Lu4SrBa2O9 (space group R32, rhombohedral), at 15 GPa
functional: PET-OMat-S (machine-learned potential)
atomic volume: 14 Å³ per atom

Sn2Rh3Ba (space group P6/mmm, hexagonal), -2% equibiaxial strain in (11-20)
functional: DFT-r2SCAN
atomic volume: 21 Å³ per atom

HfAg2S2Se (space group C2/m, monoclinic), uniaxially strained by -1% along [010]
functional: DFT-HSE06
atomic volume: 23 Å³ per atom

TlCuTe2 (space group P-4m2, tetragonal)
functional: BEEF-vdW
atomic volume: 34 Å³ per atom

RhScGe (space group P-62m, hexagonal)
functional: SevenNet-l3i5 (machine-learned potential)
atomic volume: 17 Å³ per atom

ZrHfSi2O8 (space group P-42m, tetragonal)
functional: WC
atomic volume: 10 Å³ per atom

BaIrGeO6 (space group P312), +2% biaxial strain in the (0001) plane
functional: N12
atomic volume: 15 Å³ per atom

SrCaB4C4 (space group P4/mcc)
functional: DFT-HSE06
atomic volume: 11 Å³ per atom

PbAgY (space group P6_3/mmc, hexagonal)
functional: DFT-HSE06
atomic volume: 25 Å³ per atom

SnS (space group P6_3mc, hexagonal)
functional: DFT-r2SCAN
atomic volume: 31 Å³ per atom
expt.: SnS (Pnma): volume = 24.31 Å³/atom (diffraction)

U2NBiTe2 (space group P-4m2)
functional: DFT-PBEsol
atomic volume: 24 Å³ per atom

ordered Ge0.75Sn0.25C (space group Pm, monoclinic)
functional: PET-OMat-S (machine-learned potential)
atomic volume: 15 Å³ per atom

Zn4CoMn5 (space group P4/mmm, tetragonal)
functional: DFT-PBEsol
atomic volume: 12 Å³ per atom

Co2La2SiGeP2 (space group P2_1/m, monoclinic), spin-restricted
functional: DFT-r2SCAN
atomic volume: 19 Å³ per atom

ScHf3Ge4Sb4 (space group Pmm2, orthorhombic)
functional: DFT-r2SCAN
atomic volume: 21 Å³ per atom

Al4Cu2Rh (space group Cmmm, orthorhombic)
functional: DFT-PBEsol
atomic volume: 14 Å³ per atom

SnLa4PTe2 (space group P2/m, monoclinic)
functional: r2SCAN+SOC
atomic volume: 33 Å³ per atom

GaNiTa (space group P-62m, hexagonal), -1% equibiaxial strain in (0001)
functional: DFT-PBEsol
atomic volume: 14 Å³ per atom

Ni3MnFe (space group Imm2, orthorhombic)
functional: DFT-r2SCAN
remark: doubtful: it relaxed to a cell whose proportions differ from the given one's by over 8%
atomic volume: 11 Å³ per atom

Pt3MoTe8 (space group C2/m, monoclinic)
functional: rev-vdW-DF2
atomic volume: 26 Å³ per atom

Cd2AgCe (space group Fm-3m, cubic)
functional: DFT-PBEsol
atomic volume: 22 Å³ per atom

Ag3RhLa4 (space group Pmm2, orthorhombic), -2.25% equibiaxial strain in (100)
functional: r2SCAN+D3(BJ)
atomic volume: 27 Å³ per atom

Pt7Fe2 (space group P-31m, trigonal), uniaxially strained by +1% along [0001]
functional: MEAM (force field)
atomic volume: 14 Å³ per atom

ZrNi4Zn2Ge (space group P4/mmm)
functional: optB88-vdW
atomic volume: 13 Å³ per atom